Calculated properties

## LiKTe (space group #129), at a pressure of 4 GPa
DFT-PBEsol results
average volume per atom: 25.2 Å^3/atom
experimental value: LiKTe (P4/nmm) at ambient pressure: volume 30.12 Å³/atom (diffraction)

## Al$_2$AsP (space group #166)
DFT-PBE results
average volume per atom: 17.5 Å^3/atom